Cs2MgH4 (Pnma): calculated and measured properties

Volume
- calculated, r2SCAN+rVV10: 22.5 Å³/atom
- calculated, r2SCAN meta-GGA: 23.28 Å³/atom
- expt.: 23.59 Å³/atom (diffraction)